Al$_{2}$MgO$_{4}$ spinel (space group #227), r2SCAN-optimized structure by CAM-B3LYP → computed minimum direct band gap 10.57 eV
ScPd (space group Pm-3m) by PBE+D3 → average volume per atom 17 Å³ per atom [lab value: volume 17.69 Å³/atom (diffraction)]
monoclinic MnPS$_{3}$ (space group #12) by revPBE (remark: it relaxed far from the starting structure) → average volume per atom 29 Å³ per atom
trigonal Cs$_{3}$Sb$_{2}$Br$_{9}$ (space group #164) by vdW-DF3-opt2 → unit-cell parameter a 7.806 Å, c lattice constant 9.661 Å [lab value: a = 7.93, c = 9.716 Å (diffraction)]
cubic Al$_{2}$Ce (space group #227) by DFT-r2SCAN → spin moment at the Ce site 0.95 μB [lab value: ordered moment 0.53 μB (for Ce)]
orthorhombic NaScSe$_{2}$O$_{6}$ (space group #62), r2SCAN-optimized structure by GLLB-SC → computed band gap 6.5 eV [lab value: optical gap 5.5 eV (298 K, UV-vis diffuse reflectance)]
B20 OsSi by DFT-r2SCAN → unit-cell parameter a 4.761 Å [lab value: a = 4.729 Å (cubic)]
Cu3SbSe4 (space group I-42m) by HSE06, corrected for spin-orbit coupling → computed band gap 0.2 eV [lab value: band gap 0.31 eV (298 K)]
AlB2-type TaB$_{2}$ by DFT-r2SCAN → average volume per atom 9 Å³ per atom [lab value: volume 8.90 Å³/atom (diffraction)]
β-Ga$_{2}$O$_{3}$ (space group #12), r2SCAN-optimized structure by RPA → formation enthalpy -2.1 eV per atom [lab value: formation enthalpy -259.9 kcal/mol (298 K)]
A15 Mo$_{3}$Si by optB86b-vdW → G (polycrystalline average) 132 GPa, polycrystalline Young's modulus E 338 GPa, ν$_{iso}$ 0.282, elastic stiffness c11 483 GPa, elastic stiffness c12 145 GPa, elastic stiffness c13 145 GPa [lab value: Young's modulus 295 GPa (A15), C11 505 GPa (single crystal, nanoindentation)]
monoclinic InKS$_{2}$ (space group #15) by DFT-r2SCAN → computed band gap 2.6 eV
Ba2BiInS5 (space group Cmc21), on the r2SCAN+rVV10 structure by QSGW with the vertex → computed band gap 2.8 eV [lab value: band gap 1.55 eV (UV-vis-NIR optical absorption)]
sulvanite Cu3NbS4 (space group P-43m) by DFT-PBEsol → unit-cell parameter a 5.422 Å [lab value: a = 5.501 Å (powder XRD)]
KV2O4(IO3)3 (space group Ima2) by vdW-DF2 → formation enthalpy -1.3 eV per atom
hexagonal Fe$_{2}$Se$_{3}$O$_{9}$ (space group #176) by r2SCAN+D3 (remark: D3 may have made this false) → spin moment at the Fe site 3.83 μB
zinc-blende AlP (space group #216) by BLYP → sound velocity, longitudinal 7.95 km/s, shear sound velocity 4.72 km/s, T$_{Debye}$ 555 K [lab value: Debye temperature 687 K (300 K)]
URu2Si2 (space group I4/mmm) by PBE+D3 (remark: in its own antiferromagnetic order) → magnetization M 0.0 Bohr magnetons per atom
grossite Al$_{4}$CaO$_{7}$ by optB88-vdW → unit-cell parameter a 12.870 Å, unit cell dimension b 8.920 Å, c lattice constant 5.475 Å, lattice angle β 105.86 ° [lab value: a = 12.894, b = 8.89, c = 5.449 Å (powder, X-ray diffraction, on the paper's own axes)]
hexagonal Sn$_{3}$Zr$_{5}$ (space group #193) by DFT-PBEsol → unit-cell parameter a 8.441 Å, c lattice constant 5.727 Å [lab value: a = 8.461 Å (Mn5Si3 type)]
RhAs3 (space group Im-3) by r2SCAN+D3 → bulk modulus B$_{0}$ 134 GPa [lab value: bulk modulus 130 GPa (skutterudite)]
CsCl-type CsBr (space group #221) by vdW-DF-cx → unit-cell parameter a 4.253 Å [lab value: a = 4.29 Å (cubic CsCl type, quoted experimental value)]
tetragonal spinel Mn$_{3}$O$_{4}$, based on the r²SCAN + U crystal structure by PBE0 → computed minimum direct band gap 3.56 eV
kagome-staircase V$_{2}$Ni$_{3}$O$_{8}$ by r2SCAN+rVV10 → formation enthalpy -2.0 eV per atom